DFT results

We ran r2SCAN+rVV10 on the (112) BiIn₃Te₂ surface in I4/mmm and found that its surface energy σ is 0.49 J m-2.
When RuSn₂ in I4/mcm is calculated with r2SCAN+rVV10, the heat of formation is -0.14 eV/atom.
When KSc(SO₄)₂ in C2/m is calculated with r2SCAN+rVV10, the K0 is 35 GPa.
When La₃Bi₂Se in P3̄m1 is calculated with DFT (PBEsol), the K0 is 60 GPa.
We ran Boltzmann equation in r2SCAN on coesite (SiO₂) and found that its fraction of the phonon thermal conductivity carried by interband tunneling at 300 K (r2SCAN BTE) is 7.00 %, its lattice thermal conductivity anisotropy ratio κ_max/κ_min at 300 K (BTE, r2SCAN) is 1.67, its smallest eigenvalue of the κL tensor at 300 K (r2SCAN-BTE) is 6.96 W/mK, its average relative linewidth ⟨Γ/ω⟩ at 300 K from the r2SCAN phonon Boltzmann equation is 1.20 % and its directionally averaged lattice contribution to the thermal conductivity at 300 K (DFT, r2SCAN) is 9 W/mK. In the lab, SiO2 (amorphous, vitreous silica) shows a thermal conductivity of 1.4 W/(m K) (298 K).
When Y2MgTe4 in Fd-3m is calculated with r2SCAN meta-GGA, the ε_elec from r2SCAN is 6.78.
We ran G₀W₀@r2SCAN on ordered Mg₀.₅Zn₀.₅Se in P4̄m2 and found that its offset of the lowest direct bandgap above the fundamental bandgap in one-shot GW before excitonic corrections is 0.00 eV.
We ran r2SCAN+rVV10 on the (31-1) surface of NbIBr2Cl in C2/m and found that its surface energy σ is 0.20 J m-2.
When α-Bi₂O₃ in P2₁/c is calculated with HSEsol, the heat of formation is -1.17 eV/atom. In experiments on Bi2O3 (P21/c), the formation enthalpy is -574 kJ/mol (monoclinic, 298 K).
We ran r2SCAN meta-GGA on GaGeO₃ in P3̄1m and found that its highest principal lattice thermal conductivity (LTC) at 300 K from an r2SCAN phonon BTE calculation is 30.06 W/mK.
When GaOF in Pmn2₁ is calculated with r2SCAN meta-GGA, the magnetic moment per atom is 0.00 μB/atom.
When LiAlTe₂ in I4̄2d is calculated with r2SCAN, of the electrons alone, at long wavelengths, the double refraction is 0.054 and the RI is 2.367.
When HfSb in P2₁3 is calculated with r2SCAN meta-GGA, the magnetic moment per atom is 0.00 μB/atom.
When BaPd₂Al in Pmmn is calculated with r2SCAN+rVV10, the plasma frequency along the a axis is 5.16 eV, the plasma energy along the b direction is 4.51 eV, the plasma energy along the c direction is 1.95 eV and the free-carrier plasma frequency along the direction where it is highest is 5.16 eV.
We ran HSE06 hybrid DFT on ZnAl2S4 in Fd-3m and found that its calculated lowest direct bandgap is 3.46 eV.
When Sc₂HgN in Cmcm is calculated with r2SCAN meta-GGA, the density ρ is 7.75 g cm⁻³, the formation energy with respect to competing phases is 50 meV per atom, the E_coh is 4.61 eV/atom and the density of states at the Fermi energy is 0.48 per eV per atom.
When B2 MgAg is calculated with r2SCAN meta-GGA, the heat of formation is -0.22 eV/atom. Experimentally, it has a formation enthalpy of -36.9 kJ/mol (273 K, tin solution calorimetry).
When Ag₂CdGeTe₂Se₂ in C2 is calculated with Meep, on r2SCAN+rVV10 with the gap of HSE06, the flat-lens zone efficiency at λ = 633 nm is 11.6 %.
When Cd₂ZnTe₃ in Cc is calculated with r2SCAN+rVV10, the r2SCAN phonon thermal conductivity in the a direction at 300 K from Boltzmann transport theory is 4.20 W/mK, the BTE-calculated b-direction phonon thermal conductivity κph at 300 K in r2SCAN is 3.79 W/mK, the lattice thermal conductivity κL in the c direction at 300 K from the phonon BTE with the r2SCAN functional is 3.83 W/mK, the mean free path above which phonons carry half of the heat at 300 K (Boltzmann transport, r²SCAN) is 156.0 nm, the average lattice thermal conductivity κL at 300 K without isotope scattering (Boltzmann transport equation, r2SCAN) is 3.98 W/mK and the fractional four-phonon contribution to the inverse lifetime of heat-carrying phonons at 300 K from Boltzmann transport theory at the r2SCAN level is 22.5 %.
We ran r2SCAN meta-GGA on the (0001) surface of Zr5GaSn3 in P63/mcm and found that its work function Φ is 3.49 eV.
When the (10-11) surface of Zr6ON in P-31c is calculated with r2SCAN meta-GGA, the work function Φ is 3.08 eV.
When InSbS₃ in Pnma is calculated with r2SCAN+rVV10, the mean free path above which phonons carry half of the heat at 300 K (Boltzmann transport, r²SCAN) is 9.4 nm, the average lattice thermal conductivity κL at 300 K without isotope scattering (Boltzmann transport equation, r2SCAN) is 1.44 W/mK, the fractional four-phonon contribution to the inverse lifetime of heat-carrying phonons at 300 K from Boltzmann transport theory at the r2SCAN level is 9.0 % and the highest principal lattice thermal conductivity (LTC) at 300 K from an r2SCAN phonon BTE calculation is 2.60 W/mK.
We ran Boltzmann equation in r2SCAN+U on Li3Ni5O10 in P1 and found that its κC/(κP + κC) at T = 300 K (r2SCAN+U phonon BTE) is 7.00 % and its mean phonon Γ/ω at 300 K (r2SCAN+U BTE) is 1.80 %.
We ran r2SCAN+rVV10 on the (100) surface of CBr3F in Pnma and found that its surface energy σ is 0.11 J m-2.